Computed values

Task: estimate the r²SCAN result for Ba2AsH (space group P4/nmm).
Answer: volume 28.8 Å^3/atom

Task: estimate the GGA-PBEsol result for TaMn2Ga (space group P4/mmm, #123) ((001) plane strained biaxially by +3.6%).
Answer: volume 13.5 Å^3/atom

Q: What does r²SCAN give for NbAs2 (niobium diarsenide) (space group C2/m, #12) ((001) plane strained biaxially by +1.2%)?
A: The volume is 18.5 Å^3/atom.
In experiments on unstrained NbAs2 (C2/m), the volume is 18.01 Å³/atom (295 K, diffraction).

Q: What does PET-OMat-S (machine-learned potential) give for Ba2BiI (space group P4/mmm, #123)?
A: The volume is 46.5 Å^3/atom.

Q: What does HSE06 give for RbMg4Sb3 (space group P4/mmm, #123) (-1% uniaxial deformation along [001])?
A: The volume is 31.2 Å^3/atom.

Q: What does PET-MAD-S 1.6 (machine-learned potential) give for LaRu2Ge (space group Cmcm, #63)?
A: The volume is 19.8 Å^3/atom.

Q: What does r²SCAN-L give for c-titanium disulfide (-2.4% uniaxial deformation along [001])?
A: The volume is 19.3 Å^3/atom.
As measured, unstrained TiS2 (C2/m) has a volume of 39.12 Å³/atom (diffraction).

Q: What does r²SCAN give for VRuCoPd (space group Pmmm, #47)?
A: The volume is 12.7 Å^3/atom.

Q: What does GGA-PBEsol give for K2Ge2Se5 (space group P21/c, #14)?
A: The volume is 31.6 Å^3/atom.
When it is measured, the volume is 31.09 Å³/atom (100 K, diffraction).

Q: What does PET-OMAD-S (machine-learned potential) give for W2Mo2NbCrC6 (space group Cm)?
A: The volume is 10.1 Å^3/atom.

Q: What does GGA-PBEsol give for La2Pt3Hg3 (space group Amm2) (-2.4% biaxial strain in the (001) plane)?
A: The volume is 21.9 Å^3/atom.

Task: estimate the SevenNet-l3i5 (machine-learned potential) result for HfTa2C (space group Cmmm, #65) (Cmmm atomic arrangement with 44% mixed pairs).
Answer: volume 16.3 Å^3/atom

Q: What does r²SCAN+rVV10 give for C14H6Mn2O6 (space group P-1) (at 6 GPa)?
A: The volume is 9.2 Å^3/atom.
When C14H6Mn2O6 (P-1) at ambient pressure is measured, the volume is 12.14 Å³/atom (150 K, diffraction).

Task: estimate the r²SCAN result for PbGe9 (space group I-4m2, #119).
Answer: volume 24.5 Å^3/atom

Q: What does rVV10 give for C8H14O4 (space group P1, #1) ((010) plane strained biaxially by +0.5%)?
A: The volume is 8.1 Å^3/atom.
As measured, unstrained C8H14O4 (P1) has a volume of 8.53 Å³/atom (296 K, diffraction).

Q: What does r²SCAN give for LaTeO (space group Cmce) (+0.5% biaxial strain in the (001) plane)?
A: The volume is 23.9 Å^3/atom.

Task: estimate the WC result for vacancy-ordered double perovskite cesium chloroplatinate (+0.8% uniaxial deformation along [110]).
Answer: volume 29.0 Å^3/atom
As measured, unstrained Cs2PtCl6 (Fm-3m) has a volume of 29.35 Å³/atom (diffraction).

Q: What does Stillinger-Weber (force field) give for HgZn3S4 (space group P3m1) (-2% biaxial strain in the (0001) plane)?
A: The volume is 20.7 Å^3/atom.

Task: estimate the MACE-MPA-0 (machine-learned potential) result for MoCu2Co (space group Cmcm, #63).
Answer: volume 12.5 Å^3/atom

Q: What does LDA give for AgAlO2 (silver aluminate) (space group P63/mmc, #194) ((11-20) plane strained biaxially by +1.2%)?
A: The volume is 10.9 Å^3/atom.
In the lab, unstrained AgAlO2 (P63/mmc) shows a volume of 11.09 Å³/atom (diffraction).

Q: What does r²SCAN give for Pb4MnSe2Te3 (space group I4mm, #107) (remark: not the ground state)?
A: The volume is 31.1 Å^3/atom.

Q: What does r²SCAN give for BaCaZnBi2 (space group Cmc21)?
A: The volume is 33.4 Å^3/atom.

Q: What does PET-OMat-S (machine-learned potential) give for manganese aluminum boride MAB phase ((001) plane strained biaxially by +1.2%)?
A: The volume is 9.2 Å^3/atom.
Experiment gives unstrained Mn2AlB2 (Cmmm) a volume of 9.35 Å³/atom (diffraction).

Q: What does PET-OMat-S (machine-learned potential) give for Sc2CrNi9 (space group P4/mmm)?
A: The volume is 12.1 Å^3/atom.